## PtHg3Ag8Ge4Te8S8 [C2]
r²SCAN results
cell volume per atom: 27 A^3/atom

## In2Cd2O5 [Ima2]
r²SCAN results
cell volume per atom: 14 A^3/atom

## Ca3SnTe4 [R-3m]
r2SCANh results
cell volume per atom: 33 A^3/atom

## In4SbSe3 [I4/mmm]
r2SCAN+rVV10 results
cell volume per atom: 25 A^3/atom

## TaCu2KSe4 [Ama2]
r²SCAN results
cell volume per atom: 26 A^3/atom
experiment: volume 25.52 Å³/atom (diffraction)

## Ni2KSi [Pmmn]
r²SCAN results
cell volume per atom: 20 A^3/atom

## Sn2Sc6O [Fm-3m]
r²SCAN results
cell volume per atom: 20 A^3/atom

## B2 IrY [Pm-3m]
r²SCAN results
cell volume per atom: 20 A^3/atom
experiment: volume 19.65 Å³/atom (diffraction)